Boltzmann equation in r2SCAN predicts that chalcopyrite CuGaTe2 has an off-diagonal share of the lattice thermal conductivity at room temperature from r2SCAN Boltzmann transport of 1.30 %, a ratio of maximum to minimum directional lattice thermal conductivity at room temperature from the Boltzmann transport equation with the r2SCAN functional of 1.00, a r2SCAN BTE phonon thermal conductivity κ_ph in the direction of poorest heat conduction at room temperature of 11.82 W/(m·K), a mean relative phonon linewidth at room temperature (BTE, r2SCAN) of 1.00 % and an average κ_L at room temperature (BTE, r2SCAN) of 11.83 W/(m·K). In the lab, CuGaTe2 (I-42d) shows a thermal conductivity of 7.4 W/(m K) (300 K).
r2SCAN+rVV10 gives Pb2(SO4)F2 in C2/c, no. 15 a net spin moment of 0.00 μ_B/atom.
r2SCAN+DMFT at 600 K with a fixed double counting, paramagnetic, with an assumed rate for phonons gives ZrCoGe in Pnma, no. 62 (remark: with mostly assumed scattering) a dc resistivity ρ at T = 600 K (DMFT) of 126 μΩ cm and a thermoelectric power calculated within DMFT at 600 K of 12.3 μV/K.
DFT-r2SCAN predicts that Y2HfO5 in Pnma, no. 62 has a density of 7.75 g cm⁻³, a decomposition energy ΔE_d (compound minus competing phases) of 31 meV atom⁻¹ and an E_coh per atom of 7.44 eV/atom.
DFT-HSE06 gives Bi6WO12 in R-3, no. 148 (remark: without LO-TO splitting) an ω_max(Γ) of 843 1/cm.
optB86b-vdW predicts that Sb4AsTe7 in P-3m1, no. 164 has an atomic volume of 31.4 Å³ per atom.
DFT-HSE06 predicts that Al2GeO4F2 in Pnma, no. 62 has an atomic volume of 10.2 Å³ per atom. Experimentally, it has a volume of 10.11 Å³/atom (302 K, diffraction).
G₀W₀@r2SCAN (with r2SCAN's spin-orbit coupling added) predicts that Ga2SiSe in I-42d, no. 122 has a theoretical direct bandgap E_g,dir (G0W0 with SOC) of 1.94 eV and a theoretical energy of the minimum direct gap above E_g in G₀W₀ with SO coupling of 0.11 eV.
DFT-r2SCAN predicts that CuAlOSe in P4/nmm, no. 129 has a heat of formation of -1.22 eV/atom.
DFT-r2SCAN predicts that the (010) surface of InGaSeS2 in Cmc21 has an E_surf of 0.03 J/m^2.
r2SCAN+rVV10 gives a (1 0 0)-oriented TbBi surface in Fm-3m, no. 225 a work function φ of 4.04 eV.
the bands' velocities (r2SCAN, with PBEsol's spin-orbit correction) predicts that W2Tc3Al in P4/mmm has an unscreened free-carrier plasma energy (r2SCAN meta-GGA, any SOC correction included) of 3.73 eV.